Calculations on pseudobrookite-type cobalt dititanate with r²SCAN+U yield a volume of 11.5 Å³/atom.
Calculations on TiIn (P4/mmm) with r2SCAN yield a formation energy of -0.26 eV/atom.
Measurements on CaS (Fm-3m) find a smallest direct gap of 5.34 eV. Calculations on CaS (F-43m) with r2SCAN yield a calculated least direct gap of 4.20 eV.
Calculations on Mg2HgSe3 (Cc) with HSEsol yield a calculated band gap of 2.13 eV.
Calculations on LaBiSe3 (Cmcm) with r²SCAN+rVV10 yield a formation energy of -1.37 eV/atom.
With r²SCAN, from the optical spectrum, we obtain for Cu5Ge (R32) a plasma energy of the free electrons of 6.32 eV.
With r2SCAN, we obtain for the (0001) surface of Ti4GaC3 (P63/mmc) a surface energy of 2.26 J/m2.
Calculations on Li8Cd3 (R-3m) with isotropic Eliashberg theory in r²SCAN yield a superconducting temperature by isotropic Eliashberg theory of 1.6 K.
With r2SCAN, we obtain for mu-Ta6Fe7 a bulk modulus of 194 GPa.
With optB86b-vdW, we obtain for Ca2Ga (C2/m) a formation energy of -0.34 eV/atom.
Calculations on Li2MgSnS4 (I-4) with r2SCAN yield a formation energy of -1.22 eV/atom.
With Boltzmann equation in r²SCAN, we obtain for TlPd2Se3 (P-3m1) a share of the lattice thermal conductivity that is tunnelling between modes in r2SCAN at 300 K of 7.80 %, a ratio of the best direction's lattice thermal conductivity to the worst's at 300 K by the Boltzmann equation in r2SCAN of 5.52, a lattice thermal conductivity in its worst direction at 300 K by the Boltzmann equation in r2SCAN of 0.36 W/(m K), a mean width of the phonons, as a share of their frequency, in r2SCAN at 300 K of 2.0 % and a mean lattice thermal conductivity at 300 K by the Boltzmann equation in r2SCAN of 1.44 W/(m K).
Calculations on the (110) surface of tetragonal TlSe (I4/mcm) with r2SCAN yield an ionization potential of 4.61 eV.
With r²SCAN+U+rVV10, we obtain for molybdenum oxide tribromide (P2_1/c) (remark: the magnetic order is undecided) a magnetic moment of 0.00 μB/atom.
With r²SCAN+U, we obtain for SrBi3Fe3TiO12 (R3) a density of 7.49 g/cm³ and an energy above competing phases of 17 meV/atom.
Calculations on Pa3Ru9B2 (P-3m1) with Meep, on r²SCAN yield a wire-grid extinction ratio at 193 nm of 20.2 dB and a wire-grid transmittance at 193 nm of 36 %.